Computed values

We ran DFT (r2SCAN) on monoclinic VNa<sub>2</sub>KO<sub>4</sub> in P2<sub>1</sub>/m, No. 11 and found that its cell volume per atom is 14.9 A^3/atom.

When orthorhombic TiNF in Imma, No. 74 is calculated with the Bethe-Salpeter equation (on r²SCAN's bands), the BSE binding energy of the lowest singlet exciton is 0.576 eV, the energy of the first bright exciton relative to the lowest singlet exciton is 322 meV, the energy spacing from the lowest singlet exciton (S<sub>1</sub>) to the first nondark one is 322 meV, the total oscillator strength per unit volume of the lowest-energy bright exciton is 3.46 per nm³, the lowest bright exciton oscillator strength for optimally polarised light is 10.4 per nm³ and the exciton singlet–triplet splitting is 50.0 meV.

We ran DFT (r2SCAN) on SD-Li<sub>2</sub>PO<sub>2</sub>N and found that its high-frequency dielectric constant is 2.85, its lowest zone-center optical phonon frequency is 203 cm⁻¹, its maximum zone-center phonon frequency with LO-TO splitting is 1188 cm⁻¹ and its average frequency ω<sub>avg</sub> of the polar lattice vibrations is 466 cm⁻¹.

When tetragonal AlTlLi<sub>2</sub>S<sub>4</sub> in I-4, No. 82 is calculated with hybrid DFT (HSE06), the computed VBM–CBM gap is 3.15 eV.

When orthorhombic GeAsSe in Pnna, No. 52 is calculated with r²SCAN+rVV10 (remark: without LO-TO splitting), the maximum zone-center phonon frequency (no LO-TO splitting) is 323 cm⁻¹.

When BiPO4 (monoclinic, P21/c) is measured, the formation enthalpy is -1173 kJ/mol. When high-temperature monoclinic BiPO<sub>4</sub> is calculated with r²SCAN+rVV10, the formation energy is -2.14 eV atom⁻¹.

Experiment gives AlCuO2 (R-3m) an electronic permittivity of 5.1 (single crystal, in the basal plane, fit to refractive-index dispersion from interference fringes). We ran r²SCAN+rVV10 with independent particles and HSE06's gap on delafossite AlCuO<sub>2</sub> in R-3m, No. 166 and found that its independent-particle electronic dielectric constant is 4.63, its V-number is 14.6, its difference in optical absorption threshold between polarizations is 0.06 eV and its α(589 nm) is 0.00 per μm.

We ran DFT (PBEsol) on tetragonal Pd<sub>2</sub>BaP<sub>4</sub> in I4/mmm, No. 139 and found that its electron–phonon coupling constant times mean square phonon energy is 233 meV² and its logarithmic average phonon frequency ω<sub>log</sub> is 16.0 meV.

When tetragonal Pd<sub>2</sub>Mg<sub>2</sub>Sr in I4/mmm, No. 139 is calculated with DFT (PBEsol), the ρ<sub>el</sub>-ph (T = 300 K, lowest-resistivity direction) is 5.17 uOhm cm, the ratio of the largest to the smallest principal resistivity is 1.38, the electron-phonon resistivity at 77 K in the Ziman approximation is 1.15 uOhm cm, the phonon-limited TCR at 300 K is 0.357 % per K, the electron mean free time in the Drude model at 300 K is 28.2 fs and the PBEsol plasma energy is 5.23 eV.

We ran r²SCAN with independent particles and HSE06's gap on trigonal AsPSe<sub>3</sub> in P3, No. 143 (gap: HSE06, wavelength: 589, thickness: 50) and found that its difference in optical absorption threshold between polarizations is 0.08 eV, its α(589 nm) is 16.31 per μm, its photovoltaic efficiency limit for an absorber thickness of 50 nm is 18.5 % and its independent-particle electronic dielectric constant is 10.38.

When monoclinic HgTe<sub>2</sub>O<sub>5</sub> in P2<sub>1</sub>, No. 4 is calculated with r²SCAN+rVV10, the calculated density is 7.09 g/cm^3.

We ran DFT (r2SCAN) on RbKS in Pnma and found that its calculated density is 2.67 g/cm^3, its decomposition energy (negative if stable) is -8 meV/atom and its E<sub>coh</sub> is 2.76 eV atom⁻¹.

We ran DFT (r2SCAN) on orthorhombic Al<sub>2</sub>Tc<sub>3</sub>MoB<sub>4</sub> in Amm2, No. 38 and found that its net magnetic moment μ is 0.00 Bohr magnetons per atom.

We ran PBEsol, for the best-conducting or the mean polarisation on cubic SnTi<sub>3</sub>C in Pm-3m, No. 221 (wavelength: 450, thickness: 10) and found that its lowest plasmon energy for the most conductive or the average polarisation is 18.00 eV.

When KBiTe2 in R-3m is calculated with DFT (r2SCAN), the electron density-of-states effective mass is 0.27 m₀, the lightest-direction m<sub>e</sub>* (r2SCAN) is 0.14 m₀, the r2SCAN electron effective mass along the heaviest direction is 1.37 m₀, the energy separation to the next conduction band at the CBM is 0.75 eV, the DOS effective mass m<sub>d</sub>* for holes is 8.14 m₀ and the effective hole mass m<sub>h</sub>* along the direction of smallest mass is 0.96 m₀.

Experiment gives AlSb (F-43m) a smallest direct gap of 2.39 eV (zincblende, 0 K). When B3 AlSb is calculated with G₀W₀@r²SCAN, the lowest direct E<sub>g</sub>^QP (G0W0 from r2SCAN) is 2.44 eV and the difference between the direct and fundamental band gaps (G0W0 from r2SCAN) is 0.41 eV.